| Crystal | Symmetry | System | Theory | Remark | Result | measured |
|---|---|---|---|---|---|---|
| As2AlB3N6 | P3m1 | at 2 GPa | rev-vdW-DF2 | - | volume 10 Å^3/atom | - |
| HgZnSSe | R3m | biaxially strained by +2% in the (0001) plane, cell otherwise fixed | Stillinger-Weber (force field) | - | E$_{strained}$ − E$_{unstrained}$ 9.283 meV atom⁻¹; mean in-plane stress (negative in compression) 3.081 GPa | - |
| NaSbSeTe | P3m1 | - | AM05 | - | formation energy -0.4 eV per atom | - |
| BaSrTi$_2$O$_6$ (barium strontium titanium oxide) | Fm$\bar{3}$m | - | r2SCAN meta-GGA | - | calculated VBM–CBM gap 2.2 eV | BaSrTi2O6 (alloy, Pm-3m): band gap = 3.46 eV (film, optical absorption edge) |
| Ca$_3$ZnF$_8$ (calcium zinc fluoride) | Cmmm | - | LDA (VWN) | doubtful | harmonic mean of the directional hole effective masses 4.664 m₀ | - |
| WMoSe$_4$ (tungsten molybdenum selenide) | P$\bar{6}$m2 | biaxial ε$_∥$ = +1%, (0001) plane | GFN1-xTB (tight binding) | doubtful: it relaxed to a cell whose proportions differ from the given one's by over 8%; without LO-TO splitting | ω$_{max}$(Γ) 300 cm⁻¹ | - |
| Hf$_3$S$_5$Se | P3m1 | - | DFT-LDA | doubtful: it includes the strain energy of another functional's geometry | formation energy -1.6 eV per atom | - |
| Sr4HgCdGe2 | R-3m | at 1 GPa | PW91 | - | calculated VBM–CBM gap 0.0 eV | - |
| Ga$_2$NBr | P$\bar{6}$m2 | - | r2SCAN meta-GGA | - | calculated minimum direct band gap 0.948 eV | - |
| fluorite-type PtAl$_2$ | Fm$\bar{3}$m | biaxial ε$_∥$ = -1%, (001) plane | MEAM (force field) | - | lowest q = 0 optical phonon frequency ν$_{opt}$ (minus sign if imaginary) -36.48 cm⁻¹ | - |
| RuLaBa$_2$O$_6$ | #2 | - | vdW-DF-cx | - | magnetic moment 0.3 μB/atom | - |
| ThC (thorium carbide) | Fm$\bar{3}$m | same cell size and shape as ThN | LDA (VWN) | - | electronic density of states near the Fermi level (within about 0.2 eV) 0.603 states/eV per atom; average v$_F$ 5.298 10⁵ m/s | - |
| VFeSb (vanadium iron antimonide) | F$\bar{4}$3m | - | MS2 | - | formation energy -0.2 eV per atom | - |
| Sn8S7Se | Fmm2 | on the lattice of Pb8S7Se | rev-vdW-DF2 | doubtful | calculated minimum direct band gap 1.039 eV | - |
| BaPbZnO$_3$ (barium lead zinc oxide) | Imm2 | P = 2.5 GPa | PET-OMat-S (machine-learned potential) | - | volume 17 Å^3/atom | - |
| HfTiN (hafnium titanium nitride) | Cmmm | - | GGA-PBEsol | - | a-axis lattice constant 6.954 angstrom; length of lattice vector b 7.508 angstrom; cell parameter along the c axis 3.127 angstrom; crystallographic density D$_x$ 9.780 g/cm3; mean nearest-neighbor separation 2.122 angstrom; shortest bond length from N to its first coordination sphere 2.087 angstrom | - |
| Mg4GaSb | R-3m | - | PET-MAD-S 1.6 (machine-learned potential) | - | G$_{Hill}$ 32.08 GPa; Hill-averaged Young's modulus 78.13 GPa; c$_{11}$ 89.47 GPa; c$_{12}$ 24.36 GPa; c$_{13}$ 24.03 GPa; c$_{33}$ 91.66 GPa | - |
| Mn$_2$Ni$_2$N (manganese nickel nitride) | Cmmm | - | GGA-PBE | - | crystallographic density D$_x$ 7.480 g/cm3; mean nearest-neighbor separation 1.932 angstrom; a-axis lattice constant 6.085 angstrom; length of lattice vector b 6.377 angstrom; cell parameter along the c axis 2.760 angstrom; average Ni-site bond length (first coordination sphere) 1.931 angstrom | - |
| tetragonal BaTiO$_3$ | - | -1% strain applied along the [001] axis | GGA-PBE | - | mean ε$_{trans}$ 0.213 % | - |
| rock-salt CsBr | Fm-3m | -4.5% biaxial strain in the (001) plane | PBEsol+D3(BJ) | - | lowest q = 0 optical phonon frequency ν$_{opt}$ (minus sign if imaginary) 73.59 cm⁻¹ | - |
| Sb$_2$Te$_3$ | R$\bar{3}$m | P = 6 GPa | PBE+D3 | without LO-TO splitting | ω$_{max}$(Γ) 179 cm⁻¹ | Sb2Te3 (rhombohedral, R-3m) at ambient pressure: highest zone-centre phonon = 165 cm⁻¹ (Raman spectroscopy) |
| ReSeS | P$\bar{6}$m2 | - | PBE+D3(BJ) | - | crystallographic density D$_x$ 9.201 g/cm3; mean nearest-neighbor separation 2.451 angstrom; a-axis lattice constant 3.157 angstrom; cell parameter along the c axis 24.86 angstrom; ⟨d$_{NN}$⟩ (Re site, 6-fold coordination) 2.469 angstrom | - |
| PbSiCSn | P3m1 | - | rVV10 | - | electronic density of states near the Fermi level (within about 0.4 eV) 0.371 states/eV per atom | - |
| CuZnPb$_2$O$_6$ (copper zinc lead oxide) | R3 | - | MACE-MPA-0 (machine-learned potential) | - | c$_{44}$ 26.37 GPa; Voigt-Reuss-Hill Poisson ratio ν$_{VRH}$ 0.380; longitudinal wave speed c$_L$ in a polycrystal 4.434 km s⁻¹; transverse acoustic velocity v$_T$ in polycrystalline form 1.954 km s⁻¹; elastic Debye temperature θ$_D$ 282.7 K | - |
| klockmannite CuSe | P6$_3$/mmc | - | MACE-MPA-0 (machine-learned potential) | - | volume 21 Å^3/atom | volume = 19.31 Å³/atom (diffraction) |
| GaAl3As4 | Amm2 | +1.5% uniaxial strain along [100] | GGA-PBEsol | without LO-TO splitting | ω$_{max}$(Γ) 372 cm⁻¹ | - |
| FePbGeTaO6 | No. 216 | - | WC | - | magnetic moment 0.5 μB/atom | - |
| rock-salt NbC | Fm$\bar{3}$m | - | DFT-LDA | - | volume 11 Å^3/atom | volume = 11.16 Å³/atom (diffraction) |
| antifluorite Li$_2$Te | Fm$\bar{3}$m | - | B3LYP | - | calculated minimum direct band gap 4.511 eV | - |
| AuInAsCl | R3m | - | MACE-MPA-0 (machine-learned potential) | - | volume 30 Å^3/atom | - |
| cubic perovskite NaTaO$_3$ | - | sheared by +1.5% between the [110] and [001] axes | PBE0@PBE | - | calculated VBM–CBM gap 4.8 eV | unstrained NaTaO3 (orthorhombic perovskite, Pnma): band gap = 4.0 eV |
| Sr2CrMoO6 | Fm-3m | - | GGA-PBEsol | - | electronic density of states near the Fermi level (within about 0.2 eV) 0.177 states/eV per atom; near-E$_F$ spin polarization -94.92 % | - |